DFT results

We ran HSEsol on Al at the Ga position (AlGa) in In3GaTeSe3 (space group P3m1) (1 of 4 replaced) and found that its theoretical widest band gap in the vicinity of the Fermi level is 0.693 eV and its theoretical HOMO-LUMO energy gap ΔE_HL is 0.693 eV.

When a neutral N monovacancy (VN) (site 1 of 4) in alpha-Si3N4 (periodic cell with 28 atoms) is calculated with HSE06@PBE, the theoretical widest band gap in the vicinity of the Fermi level is 1.911 eV, the theoretical HOMO-LUMO energy gap ΔE_HL is 1.208 eV, the cell spin magnetic moment is 1 μB and the maximum site-projected spin moment is 0.208 μB. Measurements on undoped Si3N4 (P31c) find an optical gap of 5.6 eV (powder, diffuse reflectance edge).

When vacancy-ordered double perovskite Rb2TeCl6 is calculated with TPSS, the theoretical widest band gap in the vicinity of the Fermi level is 2.759 eV and the theoretical HOMO-LUMO energy gap ΔE_HL is 2.759 eV. As measured, it has an optical gap of 2.38 eV (300 K, diffuse reflectance).

We ran DFT-HSE06 on Ba at the La position (BaLa) in lanthanum gallium aluminum oxide (La2GaAlO6) (space group R-3) (1 of 6 replaced) and found that its theoretical widest band gap in the vicinity of the Fermi level is 5.726 eV and its theoretical HOMO-LUMO energy gap ΔE_HL is 0.000 eV.

When a neutral Cl monovacancy (VCl) in KO3Cl phase II (space group R3m) (periodic cell with 45 atoms) is calculated with vdW-DF, the theoretical widest band gap in the vicinity of the Fermi level is 2.640 eV and the theoretical HOMO-LUMO energy gap ΔE_HL is 1.207 eV. Measurements on undoped KO3Cl (P21/m) find a band gap of 8.0 eV (reflection and photoemission yield spectra).

When a neutral Mg vacancy (site 2 of 4) in CdMg4S5 (space group Cm) (30-atom cell) is calculated with AM05, the theoretical widest band gap in the vicinity of the Fermi level is 2.438 eV and the theoretical HOMO-LUMO energy gap ΔE_HL is 0.000 eV.

When a neutral Y-on-La antisite in LaYO3 (space group P3m1) (under +2% of biaxial strain in the (0001) plane, 30-atom cell) is calculated with HSE06@PBE, the theoretical widest band gap in the vicinity of the Fermi level is 5.668 eV and the theoretical HOMO-LUMO energy gap ΔE_HL is 5.668 eV.

We ran r²SCAN+rVV10 on a neutral interstitial Cu atom (Cu_{i}) in Mo2Se3Te (space group P3m1) (periodic cell with 24 atoms) and found that its theoretical widest band gap in the vicinity of the Fermi level is 0.364 eV and its theoretical HOMO-LUMO energy gap ΔE_HL is 0.000 eV. Experiment gives Mo2Se3Te (alloy, P63/mmc) an optical gap of 1.42 eV (1 layer, photoluminescence peak).